DFT results

B3 silver bromide / GGA-PBE (remark: doubtful) / direction-averaged optical dielectric constant: 4.415 / zero-frequency electronic refractive index (directional average): 2.101; vs observed: AgBr (Fm-3m): electronic permittivity 4.6 (table mostly at 300 K); AgBr (bromargyrite (halite type), Fm-3m): refractive index 2.253 (at 589 nm)
TlI (space group Fm-3m), +0.5% biaxial strain in the (001) plane / LDA / direction-averaged optical dielectric constant: 5.767; vs observed: unstrained TlI (Cmcm): electronic permittivity 7.7 (square of refractive index, labelled sodium D line)
Ba₂ScTaO₆ (space group P4/mmm, No. 123), +1.5% [100] uniaxial strain / GGA-PBEsol (remark: doubtful) / direction-averaged optical dielectric constant: 5.166 / zero-frequency electronic refractive index (directional average): 2.273
CsRbGe2I6 (space group Pm) / GGA-PBEsol (remark: doubtful) / direction-averaged optical dielectric constant: 4.806 / zero-frequency electronic refractive index (directional average): 2.192
AgTlI2 (space group I4/mcm), -0.5% biaxial strain in the (001) plane / GGA-PBEsol (remark: doubtful) / direction-averaged optical dielectric constant: 7.290 / zero-frequency electronic refractive index (directional average): 2.700
YSc₂In₂N₅ (space group Immm, No. 71), biaxially strained by +1.6% in the (001) plane, cell otherwise fixed / GGA-PBE (remark: doubtful) / direction-averaged optical dielectric constant: 10.58 / zero-frequency electronic refractive index (directional average): 3.252
MgZn₃O₄ (space group P3m1, No. 156), under biaxial strain of +1.2% in the (0001) plane / GGA-PBEsol (remark: doubtful) / direction-averaged optical dielectric constant: 4.561 / zero-frequency electronic refractive index (directional average): 2.136
tungsten dinitride (WN₂) (space group Fd3̄m, No. 227), +4.5% [001] uniaxial strain / GGA-PBE (remark: doubtful) / direction-averaged optical dielectric constant: 12.67 / zero-frequency electronic refractive index (directional average): 3.560
K₄ZnP₂ (space group R3̄m, No. 166), under biaxial strain of +1% in the (0001) plane / GGA-PBEsol (remark: doubtful) / direction-averaged optical dielectric constant: 4.741 / zero-frequency electronic refractive index (directional average): 2.178
titanium orthosilicate (TiSiO₄) (space group Cmmm, No. 65) / LDA (remark: doubtful) / direction-averaged optical dielectric constant: 5.727 / zero-frequency electronic refractive index (directional average): 2.393
Al₄Te₂SeS (space group P3m1, No. 156), under biaxial strain of -0.8% in the (0001) plane / PBE+D3(BJ) (remark: doubtful) / direction-averaged optical dielectric constant: 7.698
InBN2 (space group P3m1) / GGA-PBE (remark: doubtful) / direction-averaged optical dielectric constant: 7.749
tetragonal lithium metaborate, -1.5% [001] uniaxial strain / GGA-PBEsol / direction-averaged optical dielectric constant: 2.973 / zero-frequency electronic refractive index (directional average): 1.724 / birefringence Δn (n_e − n_o): 0.016
TaSbO₅ (space group Amm2, No. 38) / GGA-PBE / direction-averaged optical dielectric constant: 4.769 / zero-frequency electronic refractive index (directional average): 2.184
4H-silicon carbide, at 9 gigapascals / AM05 / direction-averaged optical dielectric constant: 7.104; vs observed: SiC (4H, P63mc) at ambient pressure: electronic permittivity 6.78 (along c)
δ-gallium selenide (space group P6₃mc, No. 186) / PBE+D3(BJ) (remark: doubtful) / direction-averaged optical dielectric constant: 7.899 / zero-frequency electronic refractive index (directional average): 2.810; vs observed: GaSe (phase not stated): electronic permittivity 6.55, refractive index 2.6 (mid-infrared)
Al₄P₂AsSb (space group Pmm2, No. 25) / GGA-PBE (remark: doubtful) / direction-averaged optical dielectric constant: 9.616 / zero-frequency electronic refractive index (directional average): 3.101
CeOS (space group F4̄3m, No. 216) / LDA (remark: doubtful) / direction-averaged optical dielectric constant: 12.15 / zero-frequency electronic refractive index (directional average): 3.486
rocksalt aluminum nitride / GGA-PBEsol / direction-averaged optical dielectric constant: 5.155 / zero-frequency electronic refractive index (directional average): 2.270 / birefringence Δn (n_e − n_o): 0.000; vs observed: AlN (P63mc): electronic permittivity 4.6; AlN (phase not stated): refractive index 2.2 (visible light)
GeO2 (space group P42/mnm), on the lattice of TiO2 / GGA-PBEsol (remark: doubtful) / direction-averaged optical dielectric constant: 5.091 / zero-frequency electronic refractive index (directional average): 2.256; vs observed: unstrained GeO2 (P42/mnm): electronic permittivity 4.4 (along c); unstrained GeO2 (crystalline, 6-coordinated Ge, P42/mnm): refractive index 2.016 (at 589 nm, mean over crystal directions if anisotropic)
SnPtS4 (space group P2/m) / PBE+D3(BJ) (remark: doubtful) / direction-averaged optical dielectric constant: 12.45 / zero-frequency electronic refractive index (directional average): 3.529
InAlN₂ (space group P3m1, No. 156) / GGA-PBEsol (remark: doubtful) / direction-averaged optical dielectric constant: 6.411 / zero-frequency electronic refractive index (directional average): 2.532
cubic strontium titanate, at 2 gigapascals / GGA-PBE / direction-averaged optical dielectric constant: 6.215; vs observed: SrTiO3 (Pm-3m) at ambient pressure: electronic permittivity 6.1 (refractive index squared)
Ag₆SiMoO₈ (space group R3, No. 146) / GGA-PBE (remark: doubtful) / direction-averaged optical dielectric constant: 5.049 / zero-frequency electronic refractive index (directional average): 2.247